Calculations on FeCoPt [P6₃/mmc] with DFT-PBEsol yield a lattice constant a of 4.083 Å, a lattice constant c of 5.175 Å, a D_calc of 13.77 g/cm^3, an average distance from each atom to its closest neighbor of 2.434 Å, a shortest Fe nearest-neighbour distance of 2.357 Å and a maximum distance from Fe to its first-shell neighbors of 2.689 Å.

With DFT-PBEsol, we obtain for CrZr2NbN4 [I-4m2] (spins alternating (001) planes) a lattice constant a of 4.433 Å, a lattice constant c of 8.790 Å, a D_calc of 7.369 g/cm^3 and an average distance from each atom to its closest neighbor of 2.162 Å.

With hybrid DFT (HSE06), we obtain for NaAgTa2N4 [C2] (I-4 order) a lattice constant a of 7.333 Å, a b lattice parameter of 9.051 Å, a lattice constant c of 5.186 Å, a D_calc of 7.484 g/cm^3 and an average distance from each atom to its closest neighbor of 2.057 Å.

Calculations on IrAlO₄ [I4₁md] (P = 5 GPa) with DFT (r2SCAN) yield a lattice constant a of 6.228 Å, a lattice constant c of 5.950 Å, a D_calc of 8.151 g/cm^3, an average distance from each atom to its closest neighbor of 1.879 Å, a shortest Ir nearest-neighbour distance of 1.908 Å and a maximum distance from Ir to its first-shell neighbors of 1.969 Å.

In experiments on NbS2 (P-6m2), a = 3.29 Å (film, 1 layer, 30 K, LEED). In experiments on NbS2 (R3m) at ambient pressure, the density is 4.54 g/cm³. With r2SCAN+D3(BJ), we obtain for NbS₂ [P6̄m2] (P = 1 GPa) a lattice constant a of 3.318 Å, a lattice constant c of 6.400 Å, a D_calc of 4.273 g/cm^3, an average distance from each atom to its closest neighbor of 2.465 Å, a shortest S nearest-neighbour distance of 2.465 Å and a maximum distance from S to its first-shell neighbors of 2.465 Å.

With DFT (r2SCAN), we obtain for In5GaP4Sb2 [Cm] (+1.6% biaxial strain in the (001) plane) a lattice constant a of 16.16 Å, a b lattice parameter of 4.323 Å, a lattice constant c of 10.06 Å, a D_calc of 4.976 g/cm^3, an average distance from each atom to its closest neighbor of 2.559 Å and a shortest Ga nearest-neighbour distance of 2.367 Å.

With DFT (r2SCAN), we obtain for Ba3Sr2CaPd3Ag3 [C2] (+1% biaxial strain in the (100) plane) a lattice constant a of 10.37 Å, a b lattice parameter of 11.87 Å, a lattice constant c of 6.520 Å, a D_calc of 5.680 g/cm^3, an average distance from each atom to its closest neighbor of 3.056 Å and a shortest Ca nearest-neighbour distance of 3.149 Å.

Calculations on TaNbSi₃C₅ [P3m1] (uniaxial strain ∥ [11̄00]: +2%) with DFT (r2SCAN) yield a lattice constant a of 3.231 Å, a lattice constant c of 13.51 Å, a D_calc of 5.755 g/cm^3, an average distance from each atom to its closest neighbor of 1.941 Å, a shortest C nearest-neighbour distance of 1.894 Å and a maximum distance from C to its first-shell neighbors of 2.146 Å.

Experiment gives unstrained TaP (I41md) a density of 11.1 g/cm³ (given as specific gravity). Calculations on TaP [Cmcm] (under biaxial strain of +2% in the (001) plane) with DFT (r2SCAN) yield a lattice constant a of 3.255 Å, a b lattice parameter of 9.096 Å, a lattice constant c of 4.347 Å, a D_calc of 10.94 g/cm^3, an average distance from each atom to its closest neighbor of 2.519 Å and a shortest P nearest-neighbour distance of 2.519 Å.

Calculations on BeCaO₂ [I4̄2d] (under biaxial strain of +0.5% in the (001) plane) with hybrid DFT (HSE06) yield a lattice constant a of 5.038 Å, a lattice constant c of 6.423 Å, a D_calc of 3.304 g/cm^3, an average distance from each atom to its closest neighbor of 1.832 Å, a shortest Be nearest-neighbour distance of 1.671 Å and a maximum distance from Be to its first-shell neighbors of 1.671 Å.

Calculations on Ba₂PtNiZn₆ [Fm3̄m] with DFT (r2SCAN) yield a lattice constant a of 9.604 Å, a D_calc of 6.903 g/cm^3 and an average distance from each atom to its closest neighbor of 2.552 Å.

Calculations on HfSnS₂Te₂ [Imma] (under biaxial strain of +2.4% in the (001) plane) with DFT (r2SCAN) yield a lattice constant a of 8.036 Å, a b lattice parameter of 8.273 Å, a lattice constant c of 10.37 Å, a D_calc of 5.941 g/cm^3, an average distance from each atom to its closest neighbor of 2.654 Å and a shortest Te nearest-neighbour distance of 2.880 Å.